TASK predicts that TiTa2NiAl8 (Pmm2) has a density of states within about 0.4 eV of the Fermi energy of 0.404 states/eV per atom.
HSE06 gives Ta3SiC (Cmcm) a frequency of the lowest Γ-point optical mode (negative values denote imaginary frequencies) of 104.7 cm-1.
PBEsol gives Pb5SnS3Te3 (P3m1) a median energy of optical transitions of 1.996 eV.
MACE-MPA-0+D3(BJ) (machine-learned potential) gives Zn2LaBiO6 (R-3) a C44 of 41.60 GPa, a polycrystalline Poisson's ratio ν (Hill average) of 0.353, a polycrystalline longitudinal sound velocity of 5.269 km s⁻¹, a S-wave velocity of the polycrystalline material of 2.513 km s⁻¹ and a Debye temperature from elastic constants of 345.1 K.
PBEsol gives Zn2SSe (R3m) (at 3 GPa) a V/N of 19.9 Å³ per atom.
HSE06 predicts that Mg2Cd5Se2Te5 (R3m) has a computed band gap of 1.33 eV.
PBEsol+SOC predicts that LaMnSb2 (P4/nmm) has a density of states within about 0.2 eV of the Fermi energy of 0.871 states/eV per atom, a largest local spin magnetic moment μ_spin of 3.592 μ_B and a magnitude of the largest atomic orbital magnetic moment of 0.052 μ_B.
r2SCAN0 predicts that In4GaAs5 (I-4) has a computed band gap of 1.36 eV. In the lab, In0.8Ga0.2As (alloy, zinc blende, F-43m) shows a band gap of 0.55 eV (film, 77 K, photoluminescence).
AM05 gives ZnPd2Ag (Fm-3m) (in the MgPd2Ag lattice) a density of states within about 0.2 eV of the Fermi energy of 0.206 states/eV per atom and an average Fermi velocity of 8.900 10⁵ m/s.
HSE06 gives Pb7SiC4 (P3m1) (at 2 GPa) a computed band gap of 0.00 eV.
AM05 gives HfZrSbAs (P3m1) (remark: doubtful: it includes the strain energy of another functional's geometry) a formation energy per atom of -0.93 eV/atom.
HSE06 gives NiSn (C2/m) a formation energy per atom of -0.29 eV/atom. In the lab, NiSn (phase not stated) shows a formation enthalpy of -62.7 kJ/mol (298 K).
r2SCAN predicts that calcium magnesium dioxide (Pmmn) has a formation energy per atom of -3.04 eV/atom.
r2SCAN predicts that Pt4In3Al (I4/mmm) (remark: without LO-TO splitting) has a highest Γ-point phonon frequency of 233 cm-1.
PBEsol gives MgAlAsSe (R3m) a density ρ of 3.492 g cm⁻³, a mean NN distance of 2.481 Å, an a-axis lattice constant of 4.070 Å, a c-axis length of 20.41 Å and a ⟨dNN⟩ (Mg site, 4-fold coordination) of 2.565 Å.
PBEsol predicts that Rb2InH5 (P4/mmm) has an ε(0) of 10.9.